{"compound": "In3La3RhSn2", "space_group": "#189", "method": "PET-OMat-S (machine-learned potential)", "elastic constant C44 [GPa]": 45.44, "Poisson's ratio (Hill average)": 0.276, "longitudinal speed of sound in a polycrystal [km/s]": 3.705, "transverse speed of sound in a polycrystal [km/s]": 2.062, "elastic Debye temperature [K]": 227.3}
{"compound": "Hf4Se5Te3", "space_group": "#156", "method": "OFR2", "remark": "doubtful: the average over energy may be far from the value at the Fermi level itself, and can even change the other way", "density of states within about 0.4 eV of the Fermi level [states/eV per atom]": 0.197}
{"compound": "HfZr3Bi4", "space_group": "Pmmn", "system": "neutral Zr vacancy (next to 6 Bi, 1 Hf and 3 Zr), 32-atom cell, from the pure elements", "method": "DFT-PBEsol", "defect formation energy [eV]": 2.1}
{"compound": "MoTe8TiW2", "space_group": "#25", "system": "neutral Cu_i, 24 atoms per supercell, pure elements as reference", "method": "DFT-HSE06", "remark": "doubtful: it includes the strain energy of another functional's geometry", "defect formation energy [eV]": 1.2}
{"compound": "MgNi2P2", "space_group": "#139", "system": "Al_Ni, 1 out of 10", "method": "MS-PBEl", "density of states within about 0.4 eV of the Fermi level [states/eV per atom]": 0.315}
{"compound": "(110) PtZn2Zr surface", "space_group": "#216", "system": "8.9 Å thick", "method": "DFT-HSE06", "remark": "doubtful: it includes the strain energy of another functional's geometry", "surface energy [J/m2]": 1.5}
{"compound": "(0001) Au3Pd3Sc surface", "space_group": "#148", "system": "9.3 Å thick", "method": "r2SCAN+SOC", "remark": "doubtful: it includes the strain energy of another functional's geometry", "surface energy [J/m2]": 1.2}
{"compound": "CaCl2", "space_group": "P42/mnm", "method": "HSEsol", "theoretical smallest direct gap [eV]": 6.697, "lab value": "CaCl2 (Pnnm): band gap 10.5 eV (single crystal, XPS and quantum yield)"}
{"compound": "(110) Ni5Sc4Zr surface", "space_group": "#123", "system": "6.6 Å thick", "method": "DFT-HSE06", "theoretical band gap [eV]": 0.0}
{"compound": "Hf2S3Se", "space_group": "#6", "system": "two-dimensional (2D) nanosheet, 3-layer slab", "method": "GAM", "remark": "doubtful", "ionization energy [eV]": 5.8}
{"compound": "BiCl4SeTe", "space_group": "#2", "method": "HSE06+D3", "density [g/cm³]": 4.022, "mean distance to the nearest neighbour [Å]": 2.607, "lattice constant a [Å]": 7.248, "lattice constant b [Å]": 7.456, "lattice constant c [Å]": 8.779, "mean distance from Te to its 2 nearest neighbours [Å]": 2.483}
{"compound": "Rb2NaMnF6", "system": "(100) film, about 12 Å thick, with H for the outermost F", "method": "DFT-HSE06", "net moment [μB/atom]": 0.4}
{"compound": "Cl2H8N4Zn", "space_group": "#12", "system": "Se_Cl, 1 out of 6", "method": "DFT-PBEsol", "net spin moment of the cell [μB]": 1, "largest spin moment on one atom [μB]": 0.464}
{"compound": "CdMg3O4", "space_group": "#31", "system": "Sb_Mg (site 1 of 2), 1 out of 12", "method": "DFT-r2SCAN", "substitution energy [eV]": 5.8}
{"compound": "RuCoNi2", "space_group": "R-3m", "system": "(10-10) surface, 5.9 Å film", "method": "DFT-PBEsol", "work function [eV]": 4.9}
{"compound": "CuB2SnO6", "space_group": "P-1", "system": "F substituting for O (site 1 of 3), 1 in 18", "method": "SOGGA11", "theoretical widest gap near the Fermi level [eV]": 1.629, "theoretical gap between filled and empty levels [eV]": 0.000}
{"compound": "MgY3Pd4", "space_group": "P4/mmm", "system": "neutral B interstitial, 32-atom cell, from the pure elements", "method": "SG4", "remark": "doubtful: it includes the strain energy of another functional's geometry", "defect formation energy [eV]": 1.1}
{"compound": "(100) bismuth vanadate surface", "space_group": "#5", "system": "6.3 Å thick", "method": "AM05", "ionization energy [eV]": 7.5}
{"compound": "Sc2Ru3Al", "space_group": "Cmmm", "system": "(100) surface, 6.5 Å film", "method": "DFT-r2SCAN", "remark": "doubtful", "density of states within about 0.2 eV of the Fermi level [states/eV per atom]": 0.926}
{"compound": "Sr3YIr8", "space_group": "Cm", "system": "neutral Ir vacancy (site 3 of 4), 36-atom cell, from the pure elements", "method": "r2SCAN+SOC", "remark": "doubtful: it includes the strain energy of another functional's geometry", "defect formation energy [eV]": 1.6}
{"compound": "Y6CoBi2", "space_group": "P-62m", "method": "SOGGA11", "volume [Å³/atom]": 29}
{"compound": "BMg2Pd5Pt", "space_group": "#107", "method": "DFT-PBEsol", "density of states within about 0.4 eV of the Fermi level [states/eV per atom]": 0.521, "energy of mixing from Mg2Pt6B and Mg2Pd6B in the Fm-3m structure [meV/atom]": -7.675}
{"compound": "lithium hexafluorosilicate", "space_group": "#150", "method": "DFT-HSE06", "mean electron mass [m_e]": 0.65}
{"compound": "AsLaPt", "space_group": "#194", "system": "Pb_As, 1 out of 12", "method": "r2SCAN+rVV10", "density of states within about 0.4 eV of the Fermi level [states/eV per atom]": 0.254}
{"compound": "Mo2NbV", "space_group": "#225", "method": "OFR2", "remark": "doubtful: it includes the strain energy of another functional's geometry", "energy of formation [eV/atom]": -0.1}
{"compound": "W2N3", "space_group": "P63/mmc", "method": "mBEEF", "density of states within about 0.4 eV of the Fermi level [states/eV per atom]": 0.370}
{"compound": "CeSbTe", "space_group": "#129", "method": "DFT-PBEsol", "lattice constant a [Å]": 4.318, "lattice constant c [Å]": 9.051, "density [g/cm³]": 7.666, "mean distance to the nearest neighbour [Å]": 3.129, "shortest distance between two atoms [Å]": 3.053, "lab value": "a = 4.37 Å (diffraction)"}
{"compound": "MnAl2Si", "space_group": "P63/mmc", "method": "HISS", "density of states within about 0.4 eV of the Fermi level [states/eV per atom]": 0.290}
{"compound": "(110) CaMg3Sr2 surface", "space_group": "#123", "system": "11.5 Å thick", "method": "MACE-MPA-0 (machine-learned potential)", "surface energy [J/m2]": 0.4}
{"compound": "As5B2Ga3", "space_group": "#44", "system": "neutral Vac_As (next to 1 B), 50-atom simulation cell", "method": "DFT (LDA)", "remark": "doubtful", "net spin moment of the cell [μB]": 0.121, "largest spin moment on one atom [μB]": 0.019}
{"compound": "(100) CuIn3Sr surface", "space_group": "#107", "system": "4.5 Å thick", "method": "optPBE-vdW", "density of states within about 0.2 eV of the Fermi level [states/eV per atom]": 0.871}
{"compound": "CaCu2O3", "space_group": "#59", "system": "Sb_Cu, 1 out of 16", "method": "DFT-HSE06", "density of states within about 0.4 eV of the Fermi level [states/eV per atom]": 0.151}